Simulation summary

formula; symmetry; case; experiment; theory; theoretical bandgap energy [eV]
ordered W0.5Mo0.5O3; Imma; +1% biaxial strain in the (100) plane, other dimensions held; -; GGA-PBEsol; 0.17
10H-zinc sulfide; P6_3mc; -1.6% biaxial strain in the (0001) plane; unstrained ZnS (phase not stated): band gap 3.6 eV (bulk); LDA; 2.26
ordered Ge0.375Si0.625; Pm; -; -; HSE06@PBE; 0.98
tantalum pentoxide; I4/mmm; at 5 GPa; Ta2O5 (Amm2) at ambient pressure: band gap 4.0 eV (powder, diffuse reflectance); HSE06@PBE; 3.56
ordered TiSnS2.5Se1.5; Pm; -2.4% uniaxial strain along [100]; -; LDA; 0.00
Ni7Pd; Fm-3m; -; -; revPBE; 0.00
ordered CuIn0.75Ga0.25O2; P2/m; at 6 GPa; -; r²SCAN0; 2.94
ordered Sn0.5Si0.5O2; P2; -; -; r²SCAN; 3.32
ordered In0.5GaAl0.5O3; R3; -; -; r²SCAN; 3.38
ordered Hg0.25Zn0.75S; P3m1; -; -; HSE06@PBE; 1.76
Ba3Nb2O9Sr; P-3m1; -; -; GGA-PBEsol; 2.96
alpha-quartz silica; -; -; band gap 9.0 eV (quartz, approximate); WC; 5.81